Calculated properties

crystal  symmetry  system  method  remark  calculated VBM–CBM gap [eV]  observed
rock-salt NaCl  Fm-3m  (001) surface, 5.6 Å film  DFT (PBE)  -  5.1  bulk NaCl (NaCl type, Fm-3m): band gap 8.5 eV
α-beryllium chloride  Ibam  -  rev-vdW-DF2  -  6.3  -
CrB (chromium monoboride)  -  (001) film, about 9 Å thick  DFT (PBEsol)  -  0.0  -
monoclinic In5GaP3As3  Cm  -  HSE06@PBE  -  0.8  -
rhombohedral K2Na3CuSb2  R3m  -  DFT (PBEsol)  -  0.7  -
tetragonal BaCdAsF(100)  P4/nmm  8.8 Å film  PBE0@PBE  -  2.2  -
YRu2Si2  I4/mmm  -  rev-vdW-DF2  -  0.0  -
MgTiAgTl  F-43m  -  RPBE  -  0.0  -
cubic CoCu2(111)  Fm-3m  6.4 Å film  DFT (PBEsol)  -  0.0  -
CdI2-type tin diselenide  -  -  HSE03  -  0.8  band gap 1.02 eV
cubic TiCo(110)  Pm-3m  12.5 Å film  DFT (PBEsol)  -  0.0  bulk TiCo (Pm-3m): band gap 0 eV (a metal, no gap)
triclinic In3Ga3P5As  P1  -  SCAN  -  0.8  -
trigonal YAlO3 (yttrium orthoaluminate)  P3m1  -  PBE0@PBE  -  5.2  -
Zr3Si3N8  Pm  -  SCAN  -  2.3  -
KNi2Se2  I4/mmm  (101) surface, 7.4 Å film  r2SCAN meta-GGA  -  0.0  bulk KNi2Se2 (I4/mmm): band gap 0 eV (a metal, no gap)
SnGeSe2  P21/m  sheet, 1 layer  GLLB-SC  -  1.4  -
trigonal InGaAlAs3  P3m1  -  revPBE+D3(BJ)  doubtful: so small a gap may close between the k-points  0.0  -
beta-Ge3N4  P63/m  (0001) surface, 4.6 Å film  DFT (PBEsol)  -  0.4  -
rhombohedral ordered CdS0.5Se0.5(11-20)  R-3m  6.0 Å film  DFT (PBEsol)  -  0.0  -
LaNi2P2  I4/mmm  -  DFT-LDA  -  0.0  band gap 0 eV (a metal, no gap)
HfPdSi  Pnma  (010) surface, 7.7 Å film  DFT-LDA  -  0.0  -
rhombohedral HfZrN2I2  R3m  sheet, 1 layer  DFT-LDA  -  0.6  -
trigonal tellurium(0001)  P3121  7.9 Å film  HSE06+D3(BJ)  -  0.0  bulk Te (hexagonal, P3121): band gap 0.33 eV
orthorhombic ordered MnGa0.5Al0.5(110)  Pmmm  6.5 Å film  r2SCAN meta-GGA  -  0.0  -